Computed values

According to PET-OMAD-S (machine-learned potential), CaInGe [P-62m] has an elastic tensor component C44 of 20.43 GPa, a νH of 0.333, a polycrystalline longitudinal sound velocity of 3.723 km s⁻¹, a polycrystalline shear wave velocity of 1.863 km s⁻¹ and a Debye characteristic temperature from elastic data of 215.9 K. According to RPBE, PbAl2SnO6 [R32] has a density of states within about 0.2 eV of the Fermi energy of 0.048 states/eV per atom. At the GFN1-xTB (tight binding) level, MoSSe [Cm] (remark: doubtful: it relaxed to a cell whose proportions differ from the given one's by over 8%) shows a me* of 0.87 m_0. According to DFT-PBEsol, RuAl [Pm-3m] (on the lattice of CoAl) has a density of states within about 0.2 eV of the Fermi energy of 0.630 states/eV per atom, an average Fermi velocity of 6.734 10⁵ m/s, an isotropic shear modulus μ (Hill approximation) of 185.3 GPa, a Young's modulus (Voigt–Reuss–Hill average) of 484.5 GPa, an elastic tensor component C11 of 608.9 GPa and an elastic tensor component C12 of 324.1 GPa. Experiment gives unstrained RuAl (B2, Pm-3m) a Young's modulus of 267 GPa. At the DFT-PBE level, B2 ZnEr shows an a-axis lattice constant of 3.583 Å, a crystallographic density Dx of 8.400 g/cm3 and a mean NN distance of 3.103 Å. Measurements on it find a = 3.532 Å (CsCl type, 298 K). According to DFT-PBE, a sheet of TaNbS2Se2 (in-plane εxx = εyy = +0.8%) has a density of states within about 0.2 eV of the Fermi energy of 0.522 states/eV per atom. According to EAM (force field), tetragonal ZrAl3 ((001) in-plane biaxial strain of +3%) has a strain energy Es of 0.818 meV per atom and a mean in-plane normal stress in the tension-positive convention of 0.090 GPa. At the r²SCANh level, BN [P-6m2] shows a calculated lowest direct bandgap of 5.801 eV. When BN (hexagonal (layered), P63/mmc) is measured, the smallest direct gap is 6.42 eV (film, 300 K, photocurrent excitation spectroscopy). According to DFT-r2SCAN, CsRbZrF6 [P-3m1] (uniaxial strain ε = -1.5% along [1-100]) has a strain energy Es of 0.558 meV per atom and a tension-positive uniaxial stress of -0.497 GPa. At the PET-OMat-S (machine-learned potential) level, LaYAu2Bi4 [P4mm] (-1% uniaxial strain along [100]) shows a strain energy Es of 0.381 meV per atom and a tension-positive uniaxial stress of -0.464 GPa. According to DFT-PBEsol, VNbO4 [Cmmm] (under an applied pressure of 8 GPa) has an a-axis lattice constant of 6.504 Å, a lattice parameter b of 6.586 Å, a lattice parameter c of 2.921 Å, a crystallographic density Dx of 5.517 g/cm3, a mean NN distance of 1.944 Å and a shortest bond length from V to its first coordination sphere of 1.936 Å. According to DFT-PBE, Sn2ScIn [Fm-3m] has an average volume per atom of 26 A^3/atom. At the HSE06@PBE level, ZnCd3S4 [Cm] (+2% uniaxial strain along [001]) shows a calculated lowest direct bandgap of 2.237 eV. At the DFT-r2SCAN level, a sheet of MoW3Se8 (+1% biaxial strain in its plane) shows a mean NN distance of 2.541 Å, a distance between the outermost atomic planes of 3.300 Å, a shortest bond length from Se to its first coordination sphere of 2.539 Å and a longest Se–neighbour distance in the first coordination sphere of 2.546 Å. At the DFT-PBE level, TiLuO3 [P3m1] (under an applied pressure of 5 GPa) shows a net spin moment of 0.2 μ_B/atom. According to BLYP, Fe2PtCo [Pmmm] has a net spin moment of 1.8 μ_B/atom. At the DFT (LDA) level, rutile GeO2 (under an applied pressure of 12 GPa) shows a static dielectric constant of 12. As measured, GeO2 (P42/mnm) at ambient pressure has a static permittivity of 14.5 (single crystal, in the basal plane, infrared reflectance). At the DFT (LDA) level, fluorite-type CoSi2 [Fm-3m] (+3% uniaxial strain along [111]) shows a density of states within about 0.2 eV of the Fermi energy of 0.344 states/eV per atom, an average Fermi velocity of 7.376 10⁵ m/s, a strain energy Es of 7.710 meV per atom and a tension-positive uniaxial stress of 6.608 GPa. According to GW (G₀W₀@PBEsol), Al3PAsSb [Imm2] has a calculated lowest direct bandgap of 1.884 eV. At the MACE-MPA-0 (machine-learned potential) level, BaSnO2S [P4/mmm] shows an isotropic shear modulus μ (Hill approximation) of 47.80 GPa, a Young's modulus (Voigt–Reuss–Hill average) of 117.3 GPa, an elastic tensor component C11 of 156.6 GPa, an elastic tensor component C12 of 77.90 GPa, an elastic tensor component C13 of 26.90 GPa and an elastic tensor component C33 of 102.2 GPa. At the DFT-r2SCAN level, Mg3ZnO4 [P2/m] shows a bulk modulus K of 173 GPa. At the DFT-PBEsol level, cubic Laves phase CaPd2 (under an applied pressure of 8 GPa) shows a calculated Eg of 0.0 eV. At the DFT-PBE level, MnFe4Ni11 [Cm] ((010) in-plane biaxial strain of +2.4%) shows a longest Mn–neighbour distance in the first coordination sphere of 2.635 Å and a strain along the (010) plane normal of -3.008 %. At the PBE+D3(BJ) level, In4P2AsSb [R3m] (remark: doubtful: it includes the strain energy of another functional's geometry) shows an E_f of -0.1 eV atom⁻¹. According to DFT (LDA), RbAgGeF6 [P3m1] has a calculated Eg of 2.7 eV. At the PET-OMat-S (machine-learned potential) level, Li4GaH4 [I4/m] shows an average volume per atom of 10 A^3/atom. According to DFT-PBE, InAlN2 [P3m1] (under an applied pressure of 3 GPa) has an average volume per atom of 13 A^3/atom. At the DFT-PBEsol level, wurtzite CdS (under an applied pressure of 2 GPa) shows a min. optical phonon freq. at Γ (imag. as negative) of 37.71 1/cm. According to PET-MAD-S 1.6 (machine-learned potential), ZrMoC2 [P4/mmm] (using the TaMoC2 cell parameters) has an isotropic shear modulus μ (Hill approximation) of 141.4 GPa, a Young's modulus (Voigt–Reuss–Hill average) of 374.1 GPa, an elastic tensor component C11 of 510.0 GPa, an elastic tensor component C12 of 391.5 GPa, an elastic tensor component C13 of 158.0 GPa and an elastic tensor component C33 of 726.5 GPa. According to DFT-HSE06, Rb4GaNbF12 [P-3m1] has a calculated Eg of 5.3 eV. According to GFN1-xTB (tight binding), Zr2Pt3S2Se8 [P-3m1] (+2.4% uniaxial strain along [11-20]) (remark: doubtful: it relaxed to a cell whose proportions differ from the given one's by over 8%) has an average volume per atom of 20 A^3/atom. At the vdW-DF-cx level, La3AlO6 [R-3] shows a calculated Eg of 3.9 eV.